First-principles data

Calculations on MoWO6 (space group No. 38) ((001) in-plane biaxial strain of -0.8%) with r2SCAN meta-GGA (remark: doubtful: it includes the strain energy of another functional's geometry) yield a ΔE vs. the undeformed cell of 1.225 meV/atom. Calculations on ErHfC4 (space group No. 47) with DFT (PBEsol) yield a lattice parameter a of 2.706 Å, a b lattice parameter of 3.628 Å, a unit-cell parameter c of 6.135 Å, a volumetric mass density of 10.86 g/cm³, a mean NN distance of 1.883 Å and a minimum first-shell coordination distance d_min of Hf of 2.383 Å. Calculations on Re3MoO12 (space group No. 229) with r2SCAN meta-GGA (remark: doubtful) yield a density of states within about 0.4 eV of the Fermi energy of 0.189 states/eV per atom. With PET-OMAD-S (machine-learned potential), we obtain for In4P3As (space group No. 160) ((0001) in-plane biaxial strain of -2%) a mean atomic volume of 25.4 Å³ per atom. Calculations on w-BN (space group No. 186) (+1% [0001] uniaxial strain) with SevenNet-l3i5 (machine-learned potential) yield a ΔE vs. the undeformed cell of 1.418 meV/atom and a uniaxial stress σ (positive in tension) of 7.614 GPa. Calculations on MgLu2O4 (space group I4/mmm) (at 1.5 GPa) with DFT-LDA yield a relative volume variation of -0.795 %. With DFT (PBEsol), we obtain for Pt6TiSi2 (space group No. 174) a density of states within about 0.2 eV of the Fermi energy of 0.230 states/eV per atom. With DFT-LDA, we obtain for In4Sb3P (space group No. 215) (-0.75% [110] uniaxial strain) a calculated band gap of 0.00 eV. With SevenNet-0 (machine-learned potential), we obtain for PdNiGe (space group No. 129) a mean atomic volume of 13.9 Å³ per atom. With SevenNet-0 (machine-learned potential), we obtain for Zn2SeTe (space group No. 160) (+1% [0001] uniaxial strain) a mean atomic volume of 26.7 Å³ per atom. With PBE+SOC, we obtain for a sheet of Zr3S5Te an E_vac − E_CBM of 5.02 eV. With AM05, we obtain for CaSrSn2O6 (space group No. 123) an average electron effective mass of 0.17 m_0. Calculations on ilmenite-type LiNbO3 (space group R-3) (at 8 GPa) with DFT (PBEsol) yield a relative volume variation of -7.693 %. With r2SCAN meta-GGA, we obtain for PX-phase PbTiO3 ((110) in-plane biaxial strain of -0.75%) an average electron effective mass of 1.15 m_0. Calculations on VHfTaC3 (space group P-3m1) (+1.6% uniaxial strain along [0001], other dimensions held) with rev-vdW-DF2 yield a density of states within about 0.4 eV of the Fermi energy of 0.354 states/eV per atom. Calculations on rocksalt YSb (space group No. 225) with DFT (PBE) yield a density of states within about 0.2 eV of the Fermi energy of 0.143 states/eV per atom, a Hill-averaged shear modulus G_H of 35.16 GPa, a Hill-averaged Young's modulus of 88.45 GPa, an elastic stiffness constant C11 of 146.9 GPa, an elastic stiffness constant C12 of 17.77 GPa and an elastic stiffness constant C44 of 22.83 GPa. Calculations on SrMgS2 (space group R-3m) (+2% uniaxial strain along [11-20]) with LAK yield a mean atomic volume of 22.8 Å³ per atom. Measurements on unstrained AlAs (F-43m) find a volume of 22.67 Å³/atom (diffraction). Calculations on wurtzite AlAs ((0001) in-plane biaxial strain of +1.5%) with PBE+D2 yield a mean atomic volume of 23.0 Å³ per atom. Calculations on rocksalt ScSb with DFT (PBE) (remark: without LO-TO splitting) yield a highest Γ-point phonon frequency of 207 cm-1. Calculations on a sheet of PbI2 (+1% biaxial strain in its plane) with PBE0@PBE yield an E_vac − E_CBM of 3.30 eV. With DFT (PBE), we obtain for LaAl2TiO6 (space group P3m1) a volumetric mass density of 5.147 g/cm³, a mean NN distance of 2.031 Å, a lattice parameter a of 3.197 Å, a unit-cell parameter c of 12.27 Å and a d_avg (Al site to first-shell neighbours) of 2.094 Å. With MACE-MPA-0 (machine-learned potential), we obtain for SrNi2Sb2 (space group No. 115) (remark: without LO-TO splitting) a highest Γ-point phonon frequency of 180 cm-1. With SevenNet-0 (machine-learned potential), we obtain for BaSrSnTiO6 (space group Pmmm) (+1.5% uniaxial strain along [001]) a ΔE vs. the undeformed cell of 2.168 meV/atom and a uniaxial stress σ (positive in tension) of 3.458 GPa. Measurements on MgGeO3 (Pbca) find an optical gap of 5.68 eV (polycrystal, 295 K, diffuse reflectance). With LAK, we obtain for perovskite MgGeO3 (space group No. 62) a calculated band gap of 4.06 eV. Calculations on FePt2Ni (space group P4/mmm) with DFT (PBE) yield a net magnetic moment μ of 1.21 Bohr magnetons per atom. With r2SCAN meta-GGA, we obtain for Hg3Zn (space group No. 221) a calculated band gap of 0.00 eV. With WC, we obtain for cubic NaTaO3 (strained +4.5% in shear between [110] and [001]) (remark: doubtful) a direction-averaged hole mass m_h (harmonic mean) of 1.618 m_0. In the lab, CaMnBi2 (P4/nmm) shows a volume of 28.05 Å³/atom (diffraction). With PET-OMat-S (machine-learned potential), we obtain for CaMnBi2 (space group No. 129) (remark: not the ground state) a mean atomic volume of 27.9 Å³ per atom. Calculations on TiWO5 (space group No. 31) with DFT (PBE) yield an average electron effective mass of 0.73 m_0. With PET-OMat-S (machine-learned potential), we obtain for Hf3ZrTi2N6 (space group P-1) (-1.6% biaxial strain in the (001) plane) a mean atomic volume of 10.9 Å³ per atom. In the lab, unstrained CaF2 (Fm-3m) shows a smallest direct gap of 12.1 eV (far-UV reflectance). With DFT (PBE), we obtain for CaF2 (space group No. 225) ((001) in-plane biaxial strain of -1%) a calculated E_g (direct) of 7.404 eV. Calculations on Al2PAs (space group No. 31) with DFT (PBE) yield a lowest zone-center optical phonon frequency (negative if imaginary) of 92.05 cm-1.